RPBE predicts that GdFeO3-type ZrBaS3 has an average volume per atom of 26 Å^3/atom. AM05 predicts that chalcopyrite AlAgS2 has an average volume per atom of 21 Å^3/atom. Experiment gives it a volume of 20.80 Å³/atom (diffraction). r2SCAN+rVV10 predicts that Sn2P2Se6 (space group No. 14) has an average volume per atom of 26 Å^3/atom. Measurements on Sn2P2Se6 (P21/c) find a volume of 25.25 Å³/atom (diffraction). vdW-DF3-opt2 gives CsCl-type IrSc an average volume per atom of 16 Å^3/atom. In experiments on it, the volume is 16.48 Å³/atom (diffraction). DFT (PBEsol) predicts that 3R-AlCuO2 has an average volume per atom of 10 Å^3/atom. As measured, it has a volume of 10.04 Å³/atom (diffraction). r2SCAN0 predicts that OsSb2 (space group No. 58) has an average volume per atom of 21 Å^3/atom. When it is measured, the volume is 20.95 Å³/atom (diffraction). MS2 predicts that Cr2S3O12 (space group No. 148) has an average volume per atom of 12 Å^3/atom. In experiments on Cr2S3O12 (R-3), the volume is 12.30 Å³/atom (diffraction). BLYP gives ZnCaOS (space group No. 186) an average volume per atom of 18 Å^3/atom. BLYP gives schafarzikite (FeSb2O4) an average volume per atom of 17 Å^3/atom. Experiment gives FeSb2O4 (P42/mbc) a volume of 15.58 Å³/atom (diffraction). B3LYP gives yellow-phase PbCsI3 an average volume per atom of 52 Å^3/atom. Experiment gives it a volume of 44.51 Å³/atom (295 K, diffraction). hybrid DFT (HSE06) gives RbBO2 (space group No. 167) an average volume per atom of 17 Å^3/atom. In experiments on it, the volume is 16.12 Å³/atom (293 K, diffraction). DFT (r2SCAN) predicts that AlB2-type MnB2 (space group P6/mmm) has an average volume per atom of 8 Å^3/atom. Experiment gives it a volume of 7.92 Å³/atom (diffraction). PBE0 gives Nb2SnC MAX phase (space group P63/mmc) an average volume per atom of 16 Å^3/atom. r2SCANh gives AuI (space group No. 138) an average volume per atom of 35 Å^3/atom. As measured, it has a volume of 32.48 Å³/atom (diffraction). r2SCAN+D3 predicts that chalcopyrite SnCdAs2 has an average volume per atom of 28 Å^3/atom. HSE06+D3 predicts that double perovskite NbInCa2O6 has an average volume per atom of 12 Å^3/atom. As measured, it has a volume of 12.52 Å³/atom (diffraction).